Computed values

| Crystal | Space group | System | Theory | Remark | Result | expt. |
|---|---|---|---|---|---|---|
| HfRhGe | No. 62 | - | PET-OMAD-S (machine-learned potential) | - | formation energy -0.94 eV per atom | - |
| α-cristobalite SiO2 | P41212 | - | PBEsol | - | volume 14.9 Å³ per atom | volume 14.27 Å³/atom (296 K, diffraction) |
| LiCa₂AgCl₆ | No. 146 | - | HSEsol | - | onset of strong absorption (10 per μm) 6.449 eV; reflectance at 589 nm 7.345 %; refractive index at 589 nm 1.744; extinction coefficient at 589 nm 0.000; refractive index at 193 nm 2.307; extinction coefficient at 193 nm 0.119 | - |
| RbCN | No. 160 | lattice fixed to that of KCN | HSE06 | - | calculated smallest direct gap 7.339 eV; hole mass (harmonic mean over directions) 2.196 m_e | - |
| TiNi6Sb | P4/mmm | - | r²SCAN | - | formation energy -0.29 eV per atom | - |
| Hf₂MnCo₃ | No. 194 | - | PBEsol | not the ground state | calculated band gap 0.00 eV | - |
| YLuC₃N₆ | No. 146 | lattice fixed to that of LuScC₃N₆ | HSE06 | - | calculated band gap 5.00 eV | - |
| Hf4Zr2GaBi2 | Amm2 | - | r²SCAN | - | density of states within about 0.2 eV of the Fermi level 0.335 states/eV per atom | - |
| MnFe2Ga3 | Cmmm | - | r²SCAN | - | net magnetic moment 1.30 μB per atom | - |
| Cu₅Pd | No. 123 | - | PBEsol | - | calculated band gap 0.00 eV | - |
| ScSn2TaO6 | Fm-3m | - | MACE-MPA-0 (machine-learned potential) | without LO-TO splitting | highest zone-center phonon frequency 795 cm⁻¹ | - |
| Sc₃Pd₂Al₄ | No. 174 | - | PBEsol | - | formation energy -0.76 eV per atom | - |
| Ba₂Al₃GaSe₈ | No. 6 | - | HSE06 | - | calculated band gap 3.63 eV | - |
| CeNi₂P₂ | No. 139 | biaxially strained by +1.6% in the (100) plane, cell otherwise fixed | r²SCAN | doubtful: the average over energy may be far from the value at the Fermi level itself, and can even change the other way | density of states within about 0.2 eV of the Fermi level 1.038 states/eV per atom | - |
| cubic Mg₂Ge | - | uniaxial [001] strain of -1% | SevenNet-0 (machine-learned potential) | - | volume 21.9 Å³ per atom | - |
| Sc₂In₂Al₃N₇ | No. 8 | uniaxial [010] strain of -2.4% | r²SCAN | - | lattice constant a 9.849 Å; lattice constant b 4.332 Å; lattice constant c 6.957 Å; density 5.643 g/cm³; mean distance to the nearest neighbour 2.073 Å; shortest distance from Sc to its first shell of neighbours 2.161 Å | - |
| MgZnMo₂N₄ | No. 164 | - | mTASK | doubtful | mean electron effective mass 0.70 electron masses | - |
| SnAsS3 | C2/m | - | evGW0@r2SCAN | - | calculated band gap 1.88 eV | - |
| RbNa2P | R3m | - | PET-MAD-S 1.6 (machine-learned potential) | - | bulk modulus 15 GPa | - |
| Mg₂Zn₂SSe₂Te | No. 38 | - | r²SCAN | - | mean electron effective mass 0.20 electron masses | - |
| GaAl3B2N6 | P3m1 | at 2.5 GPa | HSE06@PBE | - | calculated smallest direct gap 5.097 eV | - |
| RuNiAl | Cmcm | - | r2SCAN+rVV10 | - | density of states within about 0.2 eV of the Fermi level 0.861 states/eV per atom | - |
| Ru3Ni2Cu | P4mm | - | vdW-DF-C09 | - | density of states within about 0.2 eV of the Fermi level 1.216 states/eV per atom | - |
| Sr₂MnO₃ | No. 15 | -1% (001) biaxial strain | PBEsol | not the ground state | largest spin moment on one atom 4.089 μB; energy relative to the unstrained cell 1.558 meV/atom; mean in-plane stress, positive in tension -1.491 GPa | - |